{"compound": "Pb4SnTe5", "space_group": "R-3m", "method": "GGA-PBEsol", "min. optical phonon freq. at Γ (imag. as negative) [cm^-1]": 32.90}
{"compound": "Al5C3N", "space_group": "P63mc", "system": "+1.5% biaxial strain in the (10-10) plane", "method": "DFT-LDA", "computed band gap Eg [eV]": 0.67, "lab value": "unstrained Al5C3N (alloy, P63/mmc): band gap 2.2 eV"}